{"compound": "rhombohedral S2SeSn5Te2", "space_group": "R-3m", "system": "at 6 GPa", "method": "TM", "cell volume per atom [Å³ per atom]": 24.5}
{"compound": "tetragonal Co6CrSn", "space_group": "P4/mmm", "method": "PET-OMat-S (machine-learned potential)", "cell volume per atom [Å³ per atom]": 11.7}
{"compound": "tetragonal FeNiPdPt", "space_group": "I-4m2", "method": "SevenNet-l3i5 (machine-learned potential)", "cell volume per atom [Å³ per atom]": 13.4}
{"compound": "orthorhombic hafnium triselenide", "space_group": "Cmcm", "system": "(010) biaxial strain, ε = +0.5%", "method": "r²SCAN+D3(BJ)", "cell volume per atom [Å³ per atom]": 24.0}
{"compound": "FeAg9Zn2", "space_group": "P4/mmm", "method": "DFT (PBEsol)", "cell volume per atom [Å³ per atom]": 15.9}
{"compound": "trigonal BGaN2", "space_group": "P3m1", "method": "rev-vdW-DF2", "cell volume per atom [Å³ per atom]": 12.1}
{"compound": "rhombohedral CdHg3S2Te2", "space_group": "R3m", "method": "Stillinger-Weber (force field)", "cell volume per atom [Å³ per atom]": 29.1}
{"compound": "Mn2O3", "space_group": "Ia-3", "method": "SevenNet-0 (machine-learned potential)", "cell volume per atom [Å³ per atom]": 11.1, "experiment": "volume = 10.44 Å³/atom (diffraction)"}
{"compound": "CdI2-type silicon disulfide", "space_group": "P-3m1", "method": "rev-vdW-DF2", "cell volume per atom [Å³ per atom]": 18.2, "experiment": "SiS2 (I-42d): volume = 21.34 Å³/atom (diffraction)"}
{"compound": "CoNiCu", "space_group": "P3m1", "method": "EAM (force field)", "cell volume per atom [Å³ per atom]": 11.3}
{"compound": "monoclinic Ag2BiK3NaSb", "space_group": "Pm", "system": "Pm ordered phase, 52% dissimilar pairs", "method": "r2SCAN meta-GGA", "cell volume per atom [Å³ per atom]": 33.1}
{"compound": "cubic iron disilicide", "space_group": "Fm-3m", "method": "DFT (PBEsol)", "cell volume per atom [Å³ per atom]": 12.8, "experiment": "FeSi2 (P4/mmm): volume = 12.47 Å³/atom (diffraction)"}